{"formula": "h-MgO", "xc": "DFT (PBEsol)", "remark": "without LO-TO splitting", "top optical phonon [cm-1]": 538, "observed": "MgO (rocksalt, Fm-3m): highest zone-centre phonon 396.5 cm⁻¹ (single crystal, 295 K, infrared reflectance)"}
{"formula": "ScBiSb2Se2Te4", "sg": "No. 6", "case": "(010) plane strained biaxially by +0.5%", "xc": "rVV10", "remark": "without LO-TO splitting", "top optical phonon [cm-1]": 210}
{"formula": "RbAlF4", "sg": "No. 123", "xc": "r2SCAN meta-GGA", "remark": "without LO-TO splitting", "top optical phonon [cm-1]": 676}
{"formula": "LiSn2I5", "sg": "No. 5", "xc": "SevenNet-0 (machine-learned potential)", "remark": "without LO-TO splitting", "top optical phonon [cm-1]": 180}